We ran DFT (PBE) on the neutral copper interstitial (Cuᵢ) in hexagonal WMoS₄ [P-6m2] (vs. pure elements, 24 atoms/cell) (remark: doubtful: it includes the strain energy of another functional's geometry) and found that its formation energy is 1.67 eV. When a neutral indium monovacancy (VIn) (site 6 of 6) in trigonal In₃P₂As [P3m1] (periodic cell with 36 atoms) is calculated with DFT-LDA, the mean outward NN displacement Δr around the defect is -0.335 angstrom and the max. displacement of host atoms is 0.576 angstrom. We ran rev-vdW-DF2 on rhombohedral HfZrTiSe₆ [R3] and found that its computed VBM–CBM gap is 0.00 eV. When triclinic SnGeS₃Se [P1] is calculated with DFT (PBEsol), the ε∞ (isotropic average) is 6.521 and the directionally averaged long-wavelength refractive index is 2.554. We ran rigid-ion Morse (force field) on the (001) surface of tetragonal LiFeO₂ [I4₁/amd] (6.1 Å slab) and found that its surface energy γ is 2.21 J m-2. When a magnesium dopant on a silicon site (MgSi) (next to 1 Ge and 3 Si) in trigonal GeSi₃ [P3m1] (1 out of 27) is calculated with LAK (remark: doubtful: it includes the strain energy of another functional's geometry), the ΔE_sub is 2.27 eV. We ran PBE+D3(BJ) on the neutral copper interstitial (Cuᵢ) in trigonal Te (vs. pure elements, 27 atoms/cell) (remark: doubtful) and found that its formation energy is 0.94 eV. We ran vdW-DF2 on a two-dimensional crystal of orthorhombic WMoTe₄ [Pmma] (2-layer stack) and found that its electron affinity χ is 4.33 eV. We ran DFT (PBE) on the (101) surface of tetragonal RbFe₂As₂ [I4/mmm] (3.6 Å slab) and found that its average DOS within approximately ±0.2 eV of the Fermi level is 0.655 states/eV per atom, its spin polarisation near the Fermi level is -72.83 % and its max. atomic spin moment ms is 2.284 μ_B. We ran PW91 on HfTiO4 [I-4m2] (remark: doubtful: it includes the strain energy of another functional's geometry) and found that its E_f is -3.39 eV atom⁻¹. In experiments on HfTiO4 (orthorhombic alpha-PbO2 type, disordered, Pbcn), the formation enthalpy is -2034 kJ/mol (powder, 298 K, oxide-melt solution calorimetry with tabulated oxide enthalpies). We ran DFT (PBEsol) on the (100) surface of monoclinic GaAlO₃ [C2/m] (5.8 Å slab) and found that its electron affinity χ is 3.76 eV. When the (100) surface of tetragonal SrHfO3 [I4/mcm] (5.8 Å film) is calculated with r2SCAN meta-GGA, the valence band maximum below the vacuum level is 5.54 eV. We ran MACE-MPA-0 (machine-learned potential) on triclinic Ga₅N₂SbAs₂ [P1] and found that its Hill shear modulus is 28.95 GPa, its isotropic Young's modulus in the Voigt–Reuss–Hill (VRH) scheme is 74.76 GPa, its highest Γ-point phonon frequency of the simulation cell is 361.4 1/cm, its mixing enthalpy with respect to C2 Ga₅N₂As₃ and C2 Ga₅N₂Sb₃ is 7.509 meV atom⁻¹, its Poisson's ratio (Voigt–Reuss–Hill average) is 0.291 and its aggregate compressional wave velocity VP is 4.180 km/s. We ran DFT (PBEsol) on a neutral indium monovacancy (VIn) in rhombohedral ScInN₂ [R-3m] (periodic cell with 28 atoms) (remark: doubtful) and found that its total magnetic moment per cell is 0.294 μ_B and its max. atomic spin moment ms is 0.039 μ_B. We ran PBE0@PBE on SrH2 [Fm-3m] and found that its computed VBM–CBM gap is 2.53 eV. When P substituting for S (next to 2 In and 1 Sn) in In4SnS8 [R3m] (1 in 16) is calculated with r2SCAN meta-GGA, the total magnetic moment per cell is 1 μ_B and the max. atomic spin moment ms is 0.302 μ_B.